GGA-PBE predicts that MnCuO2 in P-1 has a largest spin moment on one atom of 3.439 μB. Experimentally, it has an ordered moment of 3.05 μB (triclinic, magnetically ordered, powder, for Mn, earlier neutron diffraction). SevenNet-0 (machine-learned potential) predicts that GaSc3O6 in R32 (R32-ordered, unlike-pair fraction 38%) has a formation energy of -3.12 eV per atom. r²SCAN+SOC gives Sn2Au3Ni3 in R3m (at 20 GPa) a density of states within about 0.2 eV of the Fermi level of 0.411 states/eV per atom. r²SCAN+rVV10 gives RuFe in P4/mmm (remark: doubtful) a density of states within about 0.2 eV of the Fermi level of 1.294 states/eV per atom and a mean Fermi velocity of 4.560 10⁵ m/s. GLLB-SC predicts that SnHf3S8 in P-3m1 (+3% biaxial strain parallel to (0001)) has a mean electron effective mass of 0.67 electron masses. GGA-PBE gives WHfCN in R3m (at 10 GPa) a change in volume of -3.089 %. GGA-PBEsol gives Au7LiO4 in C2/m a volume of 16.5 Å³ per atom. GGA-PBE predicts that Al2In2PSb3 in R3m (remark: without LO-TO splitting) has a highest zone-center phonon frequency of 397 cm⁻¹. HSE03 gives SnSiGe2 in Cm (-3% biaxial strain in the (100) plane) (remark: doubtful: so small a gap may close between the k-points) a calculated band gap of 0.03 eV. GGA-PBE gives Pb8S6SeTe in R-3m (-1.5% uniaxial strain along [0001]) a lattice constant a of 4.335 Å, a lattice constant c of 83.32 Å, a density of 7.554 g/cm³, a mean distance to the nearest neighbour of 3.027 Å, a shortest distance from S to its first shell of neighbours of 3.002 Å and a longest distance from S to its first shell of neighbours of 3.016 Å. GGA-PBEsol gives Al2CuIr in P6_3mc (uniaxial strain ε = +2.4% along [1-100]) a lattice constant a of 4.219 Å, a lattice constant c of 7.695 Å, a density of 8.814 g/cm³, a mean distance to the nearest neighbour of 2.494 Å, a shortest distance from Cu to its first shell of neighbours of 2.552 Å and a longest distance from Cu to its first shell of neighbours of 2.775 Å. SevenNet-0 (machine-learned potential) gives ordered Hf0.25Zr0.75S2 in P-42m (remark: without LO-TO splitting) a highest zone-center phonon frequency of 338 cm⁻¹. SCAN predicts that ordered In0.75Ga0.25As in P-43m has a formation energy of -0.32 eV per atom. r²SCAN gives ZnNiGe2O6 in C2/c a largest spin moment on one atom of 1.700 μB. rVV10 gives PtSnS4 in P3m1 (remark: doubtful: it includes the strain energy of another functional's geometry) a formation energy of -0.46 eV per atom. GGA-PBEsol predicts that NbTaO5 in P2/m (remark: doubtful) has a hole mass (harmonic mean over directions) of 2.034 m_e. LDA predicts that litharge-type SnO has a density of states within about 0.2 eV of the Fermi level of 0.065 states/eV per atom, a shear modulus (Hill average) of 31.32 GPa, a Young's modulus (Hill average) of 77.22 GPa, an elastic constant C11 of 105.6 GPa, an elastic constant C12 of 89.83 GPa and an elastic constant C13 of 16.46 GPa. vdW-DF-cx predicts that TiWO4 in Pmn2_1 has a calculated band gap of 0.00 eV. GFN1-xTB (tight binding) predicts that δ′-Ti2N (-0.75% biaxial strain parallel to (001)) has a volume of 12.2 Å³ per atom. Experiment gives unstrained Ti2N (I41/amd) a volume of 12.58 Å³/atom (diffraction). GW (G0W0 from PBE) predicts that TaBaSbO6 in F-43m has a calculated band gap of 4.41 eV. GGA-PBEsol gives SiC in P3m1 a lattice constant a of 3.080 Å, a lattice constant c of 12.60 Å, a density of 3.216 g/cm³, a mean distance to the nearest neighbour of 1.886 Å, a shortest distance from C to its first shell of neighbours of 1.885 Å and a longest distance from C to its first shell of neighbours of 1.895 Å. Experiment gives SiC (phase not stated) a density of 3211 kg/m³. MACE-MPA-0 (machine-learned potential) predicts that HfO2 in Pca21 has a formation energy of -3.71 eV per atom. Measurements on HfO2 (phase not stated) find a formation enthalpy of -1113 kJ/mol (298 K). HSE06@PBE gives Li3GeC2 in Imm2 a calculated band gap of 1.62 eV. GGA-PBEsol predicts that HCrO2 in Cmcm has a net magnetic moment of 0.75 μB per atom. vdW-DF-C09 gives Ge2Pb3C3Sn2 in P3m1 a density of states within about 0.2 eV of the Fermi level of 0.239 states/eV per atom. GGA-PBE gives Pt2Fe3Re3 in Amm2 (uniaxial strain ε = -1.5% along [001]) a calculated band gap of 0.00 eV. GGA-PBEsol predicts that CuAgCo2 in R3m (+2% biaxial strain parallel to (0001)) has a lattice constant a of 2.649 Å, a lattice constant c of 24.98 Å, a density of 9.494 g/cm³, a mean distance to the nearest neighbour of 2.478 Å, a shortest distance from Cu to its first shell of neighbours of 2.517 Å and a longest distance from Cu to its first shell of neighbours of 2.714 Å. GGA-PBEsol gives Zn5MgSTe5 in P3m1 (lattice parameters set to CdZn5STe5 values) an elastic constant C33 of 96.87 GPa, an elastic constant C44 of 15.61 GPa, a Poisson's ratio (Hill average) of 0.318, a longitudinal speed of sound in a polycrystal of 3.807 km/s, a transverse speed of sound in a polycrystal of 1.967 km/s and an elastic Debye temperature of 217.6 K. vdW-DF-cx gives SbVS4 in P-6m2 (AFM, alternating (10-10) planes) a net magnetic moment of 0.00 μB per atom. GGA-PBEsol predicts that C40 TaSi2 (-1.5% biaxial strain parallel to (11-20)) has a calculated band gap of 0.00 eV. Experimentally, unstrained TaSi2 (P6222) has a band gap of 0 eV (a metal, no gap). PET-MAD-S 1.6 (machine-learned potential) gives Rh3Li in Imm2 (-0.8% biaxial strain parallel to (100)) a volume of 13.1 Å³ per atom. rev-vdW-DF2 gives Pt4S3Se2Te3 in P3m1 a density of states within about 0.4 eV of the Fermi level of 0.558 states/eV per atom.